Q: What does r2SCAN+U and HSE06 give for tetragonal VSbO4 [I41md, tetragonal]?
A: The maximum longitudinal piezoelectric stress coefficient is 0.17 C/m2, the longitudinal piezoelectric d constant maximised over direction is 0.5 pC/N, the maximum shear piezoelectric coefficient d is 1.5 pC/N, the hydrostatic piezoelectric strain coefficient (magnitude) is 0.4 pC/N, the highest longitudinal piezoelectric coefficient g is 4.8 mV m/N and the max. coupling kt² is 0.1 %.

Q: What does r2SCAN+U give for monoclinic CaVF4 [C2/c, monoclinic] (evaluated at temperature T = 300 K)?
A: The single-grain lattice thermal conductivity κ_l (a axis, 100 nm grain) is 2.6 W/(m·K), the intragranular κ_lat along the b axis (grain size 100 nm) is 2.5 W/(m·K) and the single-grain lattice thermal conductivity κ_l (c axis, 100 nm grain) is 2.5 W/(m·K).

Task: estimate the r2SCAN+rVV10 result for orthorhombic SrAg2SnSe4 [I222, orthorhombic] (remark: may be too low, without LO-TO splitting).
Answer: phonon cutoff frequency 245 1/cm

Q: What does r2SCAN+rVV10 give for rhombohedral SrMgSe2 [R-3m, rhombohedral] (evaluated at temperature T = 600 K)?
A: The phonon frequency below which 50% of the heat is carried is 75 1/cm and the phonon frequency below which 90% of the heat is carried is 140 1/cm.

Task: estimate the HSE06 + SOC result for mobile electrons in tetragonal CdP2 [I4122, tetragonal].
Answer: maximum PF/τ at 300 K 4.7 ×10¹⁰ W/(m K² s), maximum PF/τ at 600 K 16 ×10¹⁰ W/(m K² s) and maximum PF/τ at 900 K 32 ×10¹⁰ W/(m K² s)

Q: What does r2SCAN give for rhombohedral Ba6Ru2ON6 [R-3, rhombohedral]?
A: The shortest Ru–N bond length is 1.82 Å and the shortest Ba–O bond length is 2.69 Å.

Q: What does r2SCAN give for Zn2MoO4(SeO3) [P21]?
A: The powder SHG coefficient is 0.94 pm/V, the d_max for E(2ω) ∥ E(ω) is 1.42 pm/V and the Miller's ratio is 0.056 pm/V.

Q: What does r2SCAN + SOC give for holes in monoclinic CdZnTe2 [Cm, monoclinic]?
A: The maximum PF/τ at 300 K is 4.9 ×10¹⁰ W/(m K² s), the maximum PF/τ at 600 K is 15 ×10¹⁰ W/(m K² s) and the maximum PF/τ at 900 K is 26 ×10¹⁰ W/(m K² s).

Task: estimate the r2SCAN result for GeIrS [P21/c] (at 600 K).
Answer: median mean free path of heat carriers 53 nm, v_median of heat-carrying phonons 2.8 km/s and median heat-carrier lifetime 18 ps

Q: What does r2SCAN give for hexagonal ScAl3 [P63/mmc, hexagonal]?
A: The energy below which phonons contribute half of the electrical resistivity at 77 K is 22 meV.

Task: estimate the r2SCAN + SOC result for holes in C11H8Cl2N2OZn [C2/c].
Answer: thermopower S with 1e+18 carriers/cm³ at 600 K 694 μV K⁻¹, thermopower S with 1e+19 carriers/cm³ at 600 K 496 μV K⁻¹, thermopower S with 1e+20 carriers/cm³ at 600 K 297 μV K⁻¹ and thermopower S with 1e+21 carriers/cm³ at 600 K 91 μV K⁻¹

Q: What does r2SCAN+U give for hexagonal CsCrF4 [P-62m, hexagonal]?
A: The average volume per atom is 17 Å³/atom.
In the lab, it shows a volume of 17.28 Å³/atom (293 K, diffraction).